MoS2, two-dimensional structure
functional: rev-vdW-DF2
ionization potential: 6.1 eV

orthorhombic PdNiGeSi [Pmc21], ε_biax = +1% in the (001) plane
functional: PBE
volume: 15 Å³ per atom

cubic Cs2WI6 [Fm-3m]
functional: PBEsol
Poisson's ratio (Hill average): 0.279
longitudinal speed of sound in a polycrystal: 1.950 km/s
transverse speed of sound in a polycrystal: 1.079 km/s
elastic Debye temperature: 105.2 K

monoclinic Al2NAs [Cm]
functional: r2SCAN
remark: doubtful: the result may have an error that comes from the set-up or the analysis
mean distance from the Al site to its first shell of neighbours: 2.117 Å

tetragonal MnCd3 [P4/mmm]
functional: PET-OMat-S (machine-learned potential)
remark: doubtful: it relaxed to a cell whose proportions differ from the given one's by over 8%
volume: 18 Å³ per atom

monoclinic Y2HfTiO7 [Cm]
functional: GW (G0W0@PBE)
calculated smallest direct gap: 6.242 eV

tetragonal Hf2CN [P4/mmm], ε_biax = +2% in the (100) plane
functional: PBE
density of states within about 0.2 eV of the Fermi level: 0.232 states/eV per atom
mean Fermi velocity: 8.726 10⁵ m/s
mean in-plane stress, positive in tension: 10.55 GPa

SnSi4Ge5 [Imm2]
functional: PBEsol
calculated band gap: 0.2 eV

tetragonal KBiNb2O6 [P4/mmm]
functional: SevenNet-l3i5 (machine-learned potential)
energy of formation: -2.0 eV per atom

orthorhombic CuNiF4 [Cmmm], uniaxial strain ε = -1.5% along [100]
functional: PBE
remark: doubtful
lattice constant a: 6.553 Å
lattice constant b: 6.798 Å
lattice constant c: 3.136 Å
density: 4.713 g/cm³
mean distance to the nearest neighbour: 2.002 Å
shortest distance from F to its first shell of neighbours: 1.969 Å

hexagonal Ta2NbN3 [P63/mmc]
functional: PBEsol
volume: 11 Å³ per atom

rock salt ZrN [Fm-3m], ε_biax = +1.5% in the (001) plane
functional: PBE
remark: without LO-TO splitting
top optical phonon: 489 cm⁻¹

wurtzite AlN [P63mc]
functional: PBEsol
hole mass (harmonic mean over directions): 0.674 m_e

willemite-II Si3N4 [I-43d]
functional: PBEsol
lowest optical phonon at the zone centre (negative if imaginary): 273.0 cm⁻¹

tetragonal ordered Sr0.5Ca0.5TiO3 [P4/mmm], in the unit cell of SrCaHf2O6
functional: PBE
mean distance to the nearest neighbour: 2.224 Å
mean distance from the Ti site to its 6 nearest neighbours: 2.066 Å

AgCuAs2S2 [Pmn21], -1.5% uniaxial strain along [100], other dimensions held
functional: PBE+D3(BJ)
density of states within about 0.4 eV of the Fermi level: 0.079 states/eV per atom

tetragonal MgPbO2 [P4/nmm], uniaxial strain ε = +0.8% along [001]
functional: PBEsol
remark: without LO-TO splitting
top optical phonon: 644 cm⁻¹

cubic perovskite CsHgF3, ε_biax = -1.2% in the (001) plane
functional: PBEsol
lowest optical phonon at the zone centre (negative if imaginary): 59.52 cm⁻¹
mean electronic relative permittivity: 3.313

SnS2, two-dimensional structure
functional: r2SCAN
electron affinity: 5.1 eV

trigonal LaLu2AlO6 [P3m1]
functional: LAK
remark: doubtful
hole mass (harmonic mean over directions): 5.804 m_e

hexagonal Zr2AlN [P63/mmc], ε_biax = +2.4% in the (0001) plane
functional: PBEsol
strain normal to the (0001) plane: -1.670 %

monoclinic GeSi11 [Cm], -2.4% biaxial (001) strain at constant perpendicular cell length
functional: r2SCAN
calculated band gap: 0.3 eV

PbSiC2 [P-6m2]
functional: r2SCAN+rVV10
energy of formation: 1.5 eV per atom

rhombohedral Bi2FeAlO6 [R3]
functional: r2SCAN
remark: not the ground state
net moment: 0.5 μB per atom

In2Al2NAs3 [Pm]
functional: LDA
shortest distance from As to its first shell of neighbours: 2.411 Å
longest distance from As to its first shell of neighbours: 2.642 Å

monoclinic ordered Zr0.5Ti0.5Cl4 [P2], ε_biax = +1.5% in the (001) plane
functional: CHGNet 0.3.0+D3(BJ) (machine-learned potential)
energy relative to the unstrained cell: 1.070 meV/atom
mean in-plane stress, positive in tension: 0.440 GPa

rhombohedral BaMn4O8 [R-3m]
functional: PBEsol
density: 4.689 g/cm³
mean distance to the nearest neighbour: 1.973 Å
lattice constant a: 5.628 Å
lattice constant c: 18.79 Å
mean distance from the Ba site to its 6 nearest neighbours: 2.657 Å
observed: BaMn4O8 (hollandite): density = 4.9 g/cm³

cubic perovskite CaSnO3
functional: rigid-ion Morse (force field)
volume: 13 Å³ per atom
observed: volume = 10.97 Å³/atom (diffraction)

tetragonal BaTiO3
functional: PET-MAD-S 1.6 (machine-learned potential)
volume: 13 Å³ per atom
observed: volume = 12.81 Å³/atom (298 K, diffraction)

orthorhombic PbSi3C2Ge2 [Amm2], under an applied pressure of 10 GPa
functional: PBEsol
lattice constant a: 3.727 Å
lattice constant b: 6.288 Å
lattice constant c: 10.62 Å
density: 6.149 g/cm³
mean distance to the nearest neighbour: 2.037 Å
mean distance from the Pb site to its 2 nearest neighbours: 2.224 Å

MgLi3 [P63/mmc]
functional: PBE+D3(BJ)
calculated band gap: 0.0 eV

tetragonal Fe2Co3Pt3 [P4mm]
functional: r2SCAN
net moment: 1.6 μB per atom